First-principles data

Formula; Symmetry; Case; experiment; Functional; Remark; Calculated band gap [eV]
half-Heusler NiSiTi; -; ε_[001] = +1.2%, uniaxial; -; GW (G0W0 from PBE); -; 1.10
Ba4S3O; Pm-3m; -; -; HSE06@PBE; -; 2.85
AlB3N4; P63mc; -; -; HSE06@PBE; -; 6.36
In-Cu-Sn compound InCu2Sn; No. 187; -; -; PBEsol; -; 0.00
B1 CaTe; -; +2% biaxial strain parallel to (001), zero out-of-plane strain; unstrained CaTe (Fm-3m): optical gap = 4.1 eV; HSE06@PBE; -; 2.44
NiAs-type PtSn; P63/mmc; at 6 GPa; PtSn (B8_1, P63/mmc) at ambient pressure: band gap = 0 eV (a metal, no gap); LDA; -; 0.00
PdTe2 (palladium telluride); No. 164; ε_[11-20] = -1.5%, uniaxial; unstrained PdTe2 (C6, P-3m1): band gap = 0 eV (a metal, no gap); r²SCAN; -; 0.00
C2SiTi; No. 115; -; -; HSEsol; doubtful: the step to a band edge, which was taken from another method's bands, may not hold here; 1.51
wurtzite AlN; -; -; band gap = 6.2 eV (2H, 300 K); PBE+D3(BJ); -; 4.18
Br2ClCs3; No. 164; -; -; LDA; -; 4.65
C2PSc2; No. 139; -; -; r²SCAN+rVV10; -; 0.00
HfNiGe (hafnium nickel germanide); No. 216; -; -; PBE; -; 0.58
LaCo2B2 (lanthanum cobalt boride); No. 139; ε_[001] = +1%, uniaxial; unstrained LaCo2B2 (I4/mmm): band gap = 0 eV (metallic, no gap); r²SCAN; -; 0.00
wurtzite ZnO; P63mc; -0.75% biaxial strain in the (0001) plane; unstrained ZnO (P63mc): band gap = 3.2 eV (300 K); GW (G0W0 from PBE); -; 2.03
MgGeN2; P3m1; +3% biaxial strain in the (0001) plane, other dimensions held; MgGeN2 (Pna21): band gap = 4.28 eV (film, optical transmittance); HSE06; -; 1.00
ordered MgS0.5Te0.5; No. 115; -; -; rev-vdW-DF2; -; 1.65
HgF2; Fm-3m; -2.4% uniaxial strain along [111]; -; GW (G0W0 from PBE); -; 2.57
rocksalt CaSe; No. 225; under 1.5 GPa; CaSe (NaCl type, Fm-3m) at ambient pressure: band gap = 3.85 eV (single crystal, 2 K, indirect, X conduction band to Gamma valence band); HSE06; -; 2.94
ScInGaN3 (scandium indium gallium nitride); No. 156; +2.25% biaxial strain parallel to (0001), zero out-of-plane strain; -; HSE06; -; 2.49
hcp Ti; -; -; band gap = 0 eV (a metal, no gap); optB88-vdW; -; 0.00
Na; Im-3m; at 4 GPa; Na (bcc, Im-3m) at ambient pressure: band gap = 0 eV (a metal, no gap); PW91; -; 0.00
CaAl2Si2-type BaMg2As2; P-3m1; -; -; GW (G0W0 from PBE); -; 1.68
zincblende SZn; No. 216; -; band gap = 3.8 eV (zincblende, direct); PBE0@PBE; -; 4.13
CaCl2 (calcium chloride); No. 225; -; CaCl2 (Pnnm): band gap = 10.5 eV (single crystal, XPS and quantum yield); GW (G0W0 from PBE); -; 7.47
B2 AlRu; -; biaxially strained by +1.6% in the (001) plane; unstrained AlRu (Pm-3m): band gap = 0 eV (metallic, no gap); optB88-vdW; -; 0.00
zincblende AlAs; No. 216; -; band gap = 2.16 eV (cubic, indirect); GW (G0W0 from PBEsol); -; 2.02
Al2InN3 (aluminum indium nitride); No. 164; -; -; GW (G0W0 from PBE); -; 3.52
tetragonal F2Mg; -; -; band gap = 12.0 eV; PBE0@PBE; -; 10.14
ordered ZnS0.5Te0.5; No. 160; ε_[0001] = -1.5%, uniaxial; unstrained ZnS0.5Te0.5 (alloy): band gap = 2.36 eV; PBEsol; -; 0.32
AgSb (silver antimonide); No. 156; -; -; PW91; -; 0.00
Al2BP3; I-4m2; +0.5% uniaxial strain along [100]; -; r²SCAN; -; 1.07
Ru-Cu-Ti compound RuCuTi2; No. 123; at the lattice parameters of RuCuAl2; -; PW91; -; 0.00